[TM] trigonal Mn2CaAs2 in P-3m1, under biaxial strain of +2% in the (0001) plane (remark: not the ground state): electronic density of states near the Fermi level (within about 0.2 eV) = 0.722 states/eV per atom, spin polarization near the Fermi level = -21.13 %, highest spin magnetic moment among all atomic sites = 2.795 Bohr magnetons
[SevenNet-l3i5 (machine-learned potential)] tetragonal Ti2SiC in P4/mmm, uniaxial [100] strain of +1%, laterally clamped: frequency of the lowest Γ-point optical mode (negative values denote imaginary frequencies) = -198.2 cm⁻¹
[DFT (PBEsol)] KLaTe2 in R-3m (remark: without LO-TO splitting): highest optical phonon frequency at Γ = 146 cm⁻¹
[r2SCAN+rVV10] D022-GaMn3, +1% uniaxial deformation along [001]: net magnetization = 0.50 μ_B/atom [experiment: unstrained GaMn3 (D022, I4/mmm): saturation moment per atom 0.26 μB]
[DFT (PBEsol)] W2GaC in R3m, +1.2% biaxial strain in the (0001) plane: atomic volume = 13.1 Å³/atom
[HSE06 hybrid DFT] monoclinic NaK2RbCl4 in P2/m: formation energy = -2.01 eV/atom
[r2SCAN meta-GGA] MgNi2Al in P4/mmm: phonon contribution to the basal-plane electrical resistivity at 300 K = 6.708 μΩ cm, 300 K lattice-scattering resistivity along c = 6.638 μΩ cm, electron-phonon coupling constant λ = 0.226, electronic mean free path at T = 300 K = 16.13 nm
[HSE06 hybrid DFT] Zr2CN4 in P-3m1: calculated Eg^dir = 3.340 eV, orientationally averaged effective hole mass (harmonic average) = 2.156 m0
[DFT (PBEsol)] Ca2MgTeO6 in C2/m (remark: doubtful): orientationally averaged effective hole mass (harmonic average) = 1.801 m0
[PET-OMat-S (machine-learned potential)] YAgPb2S4 in P2/m: frequency of the lowest Γ-point optical mode (negative values denote imaginary frequencies) = 13.68 cm⁻¹
[r2SCAN meta-GGA] InGa3S2Se4 in P1: formation energy = -0.73 eV/atom
[rev-vdW-DF2] tetragonal GaSrN in P4/nmm, -2% uniaxial deformation along [100]: atomic volume = 18.5 Å³/atom
[r2SCAN meta-GGA] orthorhombic Al2NP in Pmc2_1, pressure: 4 GPa: unit-cell edge length a = 3.434 angstrom, unit-cell parameter b = 5.983 angstrom, c = 5.565 angstrom, crystallographic density Dx = 2.873 g/cm3, average distance from each atom to its closest neighbor = 2.007 angstrom, minimum first-shell distance around Al = 1.895 angstrom
[r2SCAN meta-GGA] MgSeO4 in Pmn21: unit-cell edge length a = 5.985 angstrom, unit-cell parameter b = 4.923 angstrom, c = 4.786 angstrom, crystallographic density Dx = 3.939 g/cm3, average distance from each atom to its closest neighbor = 1.710 angstrom
[rVV10] rhombohedral HgCaAsCl in R-3m: frequency of the lowest Γ-point optical mode (negative values denote imaginary frequencies) = 28.06 cm⁻¹
[HSE06 hybrid DFT] L12 Ni3Ti: atomic volume = 11.3 Å³/atom [experiment: Ni3Ti (P63/mmc): volume 11.67 Å³/atom (diffraction)]
[r2SCAN+D3(BJ)] monoclinic ordered MgBr0.5I1.5 in Pm: orientationally averaged effective hole mass (harmonic average) = 0.716 m0
[r2SCAN meta-GGA] orthorhombic ZnNiY2Si2 in Pmm2, pressure: 5 GPa: frequency of the lowest Γ-point optical mode (negative values denote imaginary frequencies) = 119.1 cm⁻¹
[r2SCAN meta-GGA] cubic CoFeWSi in F-43m, cell parameters taken from NbFeCoSi: net magnetization = 0.71 μ_B/atom
[DFT (PBEsol)] α-Ti in P63/mmc: unit-cell edge length a = 2.902 angstrom, c = 4.586 angstrom, crystallographic density Dx = 4.753 g/cm3, average distance from each atom to its closest neighbor = 2.840 angstrom, mean Ti–neighbor distance (12 nearest neighbors) = 2.871 angstrom [experiment: a = 2.95 Å (α, hexagonal), density 4.5 g/cm³ (α, hexagonal)]
[GLLB-SC] GaInO3 II, under biaxial strain of +1.6% in the (11-20) plane: calculated band gap = 3.37 eV [experiment: unstrained GaInO3 (β-Ga2O3 type, C2/m): band gap 3.3 eV (approximate)]
[DFT (PBEsol)] cubic Nb2SrBaO6 in Fm-3m: formation energy = -2.95 eV/atom
[DFT-LDA] trigonal MoV5 in P-3m1, under biaxial strain of +2.4% in the (0001) plane: electronic density of states near the Fermi level (within about 0.2 eV) = 1.379 states/eV per atom
[HSE06 hybrid DFT] trigonal Zr2HfSiC4 in P3m1: calculated band gap = 1.40 eV
[r2SCAN+D4] orthorhombic ZnMg4S2Se3 in Imm2, under biaxial strain of -1.5% in the (001) plane: strain-induced change in total energy = 1.928 meV/atom, average in-plane stress (tensile positive) = -0.879 GPa
[HSE06 hybrid DFT] tetragonal Ag2BaSi2 in I4/mmm, +2% biaxial strain parallel to (110), zero out-of-plane strain (remark: without LO-TO splitting): highest optical phonon frequency at Γ = 354 cm⁻¹
[HISS+SOC] orthorhombic Mg2Pb2S3Se in Pmm2: electron effective mass m* = 0.48 m0
[DFT (PBEsol)] tetragonal GaCuCl4 in I-4: static relative permittivity = 5.0
[HSE06+D3(BJ)] Sn2SiGeSe8 in P-1 (remark: doubtful): orientationally averaged effective hole mass (harmonic average) = 0.381 m0
[rVV10] SnTe2 in R-3m, on the lattice of ZrTe2 (remark: without LO-TO splitting): highest optical phonon frequency at Γ = 126 cm⁻¹
[rVV10] monoclinic AgBS2 in C2/c, -3% biaxial strain parallel to (001), zero out-of-plane strain: frequency of the lowest Γ-point optical mode (negative values denote imaginary frequencies) = 33.81 cm⁻¹
[HSE06+D3] montroydite (HgO) in Pnma: atomic volume = 17.2 Å³/atom [experiment: volume 16.07 Å³/atom (diffraction)]